Calculated properties

[HSE06@PBE] CdCl2 in R-3m, isolated sheet, 2 layers: valence band maximum below the vacuum level = 9.0 eV
[PBEsol] half-Heusler ScNiSb, (110) facet, 19.2 Å film: valence band maximum below the vacuum level = 3.9 eV
[vdW-DF-C09] Ga3P2As in Cm: theoretical largest energy gap near the Fermi level = 1.087 eV, theoretical energy gap between occupied and unoccupied states = 1.087 eV
[PET-OMat-S (machine-learned potential)] NaBH4 in P42/nmc: heat of formation = -0.3 eV per atom [experiment: NaBH4 (Fm-3m): formation enthalpy = -188.6 kJ/mol (298 K)]
[RPBE] WMo3S8 in P-6m2, neutral Li interstitial, 48-atom cell: theoretical largest energy gap near the Fermi level = 0.617 eV, theoretical energy gap between occupied and unoccupied states = 0.000 eV
[PBEsol] CaSO4 in P6222, neutral missing sulfur atom (VS), 36-atom cell: total magnetization of the cell = 2 μB
[SevenNet-l3i5 (machine-learned potential)] GaAlPSb in R3m, (11-20) facet, 8.3 Å film: γ_surf = 0.5 J/m^2
[PBE] CdZnO2 in P3m1, (11-20) facet, 6.9 Å film: valence band maximum below the vacuum level = 5.8 eV
[LDA] LaHg2 in P6/mmm, (11-20) facet, 5.0 Å film: γ_surf = 1.1 J/m^2
[PET-OMat-S (machine-learned potential)] Al2In4N3P3 in Cm: VRH shear modulus G = 42.25 GPa, E_VRH = 108.7 GPa, maximum zone-centre phonon frequency ω_max of the modelled cell = 660.2 cm⁻¹, energy of mixing ΔE_mix (reference states: Al2NP and In2NP, both in space group P3m1) = -13.71 meV atom⁻¹
[LDA] GeSe2, zirconium substitutional on germanium (ZrGe) in a sheet, 1 in 12: substitution energy = -3.2 eV
[PBE] Ag2CuAl2, (001) film, about 9 Å thick ({110} on the underlying tetragonal axes), with Au for the outermost Ag: mean nearest-neighbor separation = 2.571 Å, thickness d from the bottommost to the topmost atom = 7.476 Å, nearest-neighbour distance from a substitution site to the rest of the slab = 2.553 Å
[LDA] W2Pt3Au3 in P4mm: density of states N(E) averaged over approximately EF ± 0.4 eV = 1.415 states/eV per atom
[PET-OMAD-S (machine-learned potential)] Ag3NbTe2S2 in Cmm2: Debye temperature (elastic) = 168.6 K
[HSE06@PBE] CdZnSeTe in R3m, (11-20) facet, 4.3 Å film: theoretical minimum direct energy gap = 2.874 eV
[B3LYP] GdScO3 in P-3m1: net magnetization = 1.4 Bohr magnetons per atom
[PBE+D3(BJ)] MoSeTe in P21/m, isolated sheet, 2 layers: theoretical bandgap energy = 0.0 eV
[r²SCAN] triclinic RuP4, neutral missing phosphorus atom (VP) (site 2 of 6), 30-atom cell: maximum spin magnetic moment on a single atom = 0.135 μB
[LDA] Ru2PtNi in P3m1, (11-20) surface, 4.0 Å film: net magnetization = 0.1 Bohr magnetons per atom
[r²SCAN] NbTi3O8 in Cmmm, neutral missing titanium atom (VTi) (site 2 of 2), 24-atom cell, from the pure elements: formation enthalpy = 10.1 eV
[PBEsol] NbWTe3S, isolated sheet: heat of formation = -0.4 eV per atom
[r²SCAN] NbN in I41md: C44 = 220.9 GPa, polycrystalline Poisson's ratio ν (Hill average) = 0.203, polycrystalline P-wave velocity = 8.974 km s⁻¹, aggregate shear-wave velocity VS = 5.475 km s⁻¹, Debye temperature (elastic) = 812.7 K [experiment: NbN (hexagonal epsilon-NbN, P63/mmc): Poisson's ratio = 0.272 (ceramic, 300 K, ultrasonic interferometry), longitudinal speed of sound = 8.77 km/s (ceramic, 300 K, ultrasonic interferometry), transverse speed of sound = 4.91 km/s (ceramic, 300 K, ultrasonic interferometry), Debye temperature = 738 K (ceramic, 300 K, from elastic constants, ultrasonic interferometry)]
[PBE] β-Si3N4 in P63/m, (0001) surface, 4.4 Å film: theoretical bandgap energy = 1.2 eV [experiment: bulk Si3N4 (amorphous): band gap = 5.0 eV (stoichiometric)]
[PBE+D3] GeSiO4 in P21/c, (001) facet, 9.4 Å film: valence band maximum below the vacuum level = 7.1 eV
[PBE+D3(BJ)] WMo3Se8 in P-6m2, neutral missing selenium atom (VSe) (site 1 of 4), 36-atom cell: average outward relaxation of the first-neighbor shell around the defect = -0.078 Å, largest displacement magnitude among host-lattice atoms = 0.088 Å
[AM05] Ge3Si in P-6m2, In substituting for Ge (site 1 of 3), 1 in 24: substitution energy = 0.8 eV
[PBE+D3] Al2Se2ClBr in Pmm2, tellurium substitutional on bromine (TeBr), under -1.2% of biaxial strain in the (001) plane (on the ordered crystal's own axes), 1 in 4: substitution energy = 2.2 eV
[PBEsol] TiWTe8 in P422: a-axis lattice constant = 6.429 Å, cell length c = 6.784 Å, ρ = 7.417 g/cm3, mean nearest-neighbor separation = 2.821 Å, shortest interatomic distance = 2.817 Å
[PET-OMAD-S (machine-learned potential)] HfZrN2 in C2/m: heat of formation = -2.0 eV per atom
[LDA] MoGeSi in P21/m, (010) facet, 6.8 Å film: E_vac − EF = 4.8 eV
[PBEsol] In4AlP2As3 in C2, (100) facet, 14.0 Å film: mean nearest-neighbor separation = 2.512 Å, film thickness (nucleus to nucleus) = 13.89 Å, shortest interatomic distance = 2.377 Å
[MACE-MPA-0 (machine-learned potential)] Fe2CoMn2 in I4mm, neutral Mn vacancy (next to 4 Co and 4 Fe), 25-atom cell, from the pure elements: formation enthalpy = 1.9 eV